Simulation summary

## beta-NaFeO2, transition: Néel
r2SCAN+U linear response, Monte Carlo results
Néel temperature from linear-response theory: 701 K
observed: Néel temperature 723 K (β, orthorhombic)

## CaGeN2 (#122)
r2SCANh results
total magnetic moment per atom: 0.00 Bohr magnetons per atom

## La4Os6O19 (#197)
r2SCAN results
volume: 12.8 Å³ per atom
observed: volume 12.78 Å³/atom (diffraction)

## SrAu2Se2 (#141)
r2SCAN+rVV10 results
total magnetic moment per atom: 0.00 Bohr magnetons per atom

## CuGa2AsS2 (I-4m2)
a learned potential, quasi-harmonic to first order, on a structure that the potential relaxed and DFT didn't results
linear thermal expansion coefficient αc at 300 K calculated with a machine learning interatomic potential: 8.2 ×10⁻⁶ K⁻¹

## Fe4CoAl(11-21) surface (#156)
r2SCAN results
surface formation energy: 2.56 J/m^2

## Pd2InO4(211) surface (#88)
r2SCAN+rVV10 results
E_vac − EF: 5.71 eV

## NdFeSi (#129)
PBEsol results
volume: 18.4 Å³ per atom